Simulation summary

With MACE-MPA-0 (machine-learned potential), we obtain for Sc2MnAgC (space group P4/mmm) (+1% uniaxial strain along [001]) a maximum zone-centre vibrational frequency of the computational cell of 566.1 1/cm, an energy difference ΔE with respect to the unstrained lattice of 0.529 meV/atom and an axial stress under uniaxial loading (tensile positive) of 1.039 GPa.
Calculations on 2H β-GaSe with DSH yield a calculated energy gap of 2.13 eV. Experimentally, it has a band gap of 2.0 eV.
Calculations on VNi (space group Cmmm) with WC yield a N(E) within ~0.2 eV of E_F of 1.304 states/eV per atom and a mean Fermi velocity ⟨v_F⟩ of 2.188 10⁵ m/s.
Calculations on scheelite-type YVO4 (space group I41/a) (-1% uniaxial strain along [001]) with LDA yield a V/N of 11.2 Å^3/atom. Experimentally, unstrained YVO4 (I41/amd) has a volume of 13.28 Å³/atom (diffraction).
Calculations on BaSrMg₄ (space group F-43m) with r2SCAN yield a V/N of 32.8 Å^3/atom.
Calculations on orthorhombic SnS (space group Pnma) (biaxial ε_∥ = +1%, (100) plane) with LDA yield an energy difference ΔE with respect to the unstrained lattice of 1.334 meV/atom and a mean in-plane normal stress in the tension-positive convention of 0.900 GPa.
With PET-MAD-S 1.6 (machine-learned potential), we obtain for CsSrH₂F (space group P4/mmm) (at 1.5 GPa) a V/N of 21.2 Å^3/atom.
Calculations on AlB2-type MgB₂ (space group P6/mmm) with HSE12 yield a N(E) within ~0.4 eV of E_F of 0.165 states/eV per atom.
With LAK, we obtain for Sr₂Pd (space group I4/mmm) a calculated energy gap of 0.00 eV.
Calculations on Zn₃SeC₃ (space group P-6m2) with r2SCAN yield an E_f of 0.65 eV atom⁻¹.
With PET-OMAD-S (machine-learned potential), we obtain for BaGa₃In (space group I4mm) a C44 of 10.65 GPa, a ν_VRH of 0.363, a longitudinal sound speed in the polycrystalline material of 3.159 km s⁻¹, a v_t (polycrystal) of 1.466 km s⁻¹ and a Debye temperature from elastic constants of 170.8 K.
Calculations on Mg₂Hg₄Se₅S (space group Cm) with HSE06 yield a volumetric mass density of 6.379 g/cc, a mean nearest-neighbour distance of 2.569 Å, a lattice constant a of 7.402 Å, a b-axis lattice constant of 12.84 Å, a lattice parameter c of 7.402 Å and a conventional unit-cell parameter β of 109.0 degrees.